monoclinic Ni5Zn3In2 (space group C2/m, #12); r²SCAN; computed band gap 0.00 eV
rhombohedral Y7Ir6 (space group R-3m, #166); r²SCAN; B0 121 GPa
AgMnF6 (space group P-1); HSE; computed minimum vertical gap between the valence and conduction bands 2.46 eV; D_calc 4.22 g/cm^3; formation energy ΔEcp relative to the most competing phases -54 meV/atom
Zr2TeI2 (space group P63/mmc), (0001) surface; r2SCAN+rVV10; surface energy 0.15 J/m2
orthorhombic Ti3Si3As2Te (space group Pmmn, #59); r²SCAN; mean atomic volume 16.6 Å³/atom
SnO2 (space group Pbcn), (100) surface; PET-MAD; E_ads(H2, molecular) (MLIP energies and geometries) -0.11 eV
triclinic MnAl31O47F (space group P1, #1); r²SCAN; ΔHf -3.16 eV/atom
hexagonal TiCuSn (space group P63mc, #186); r²SCAN; B0 102 GPa
phenacite-type LiZnAsO4; r²SCAN; elastic shear modulus 27 GPa; modulus of elasticity in tension 73 GPa
tetragonal BaSrSc8Os6Sb2 (space group P4mm, #99); r²SCAN; B0 74 GPa
Cs2InGaF6 (space group R3), (2-1-13) surface; r2SCAN+rVV10; surface energy 0.39 J/m2
orthorhombic Co2FeSi (space group Cmcm, #63), (221) surface; r²SCAN; surface energy 2.25 J/m2
Mn5FeN2 (space group Cmmm); r²SCAN; ΔHf -0.33 eV/atom
tetragonal LaNiPdP2 (space group P4/nmm, #129), (101) surface, non-spin-polarized; r²SCAN; electron work function 2.89 eV
Ca9As2S6 (space group P-31m), neutral S vacancy; r²SCAN; net moment change per monovacancy (ΔM_vac) 0.00 μB
Ag (space group P-3m1); r2SCAN+rVV10; mean atomic volume 17.5 Å³/atom; vs lab value: Ag (Fm-3m): volume 17.06 Å³/atom (diffraction)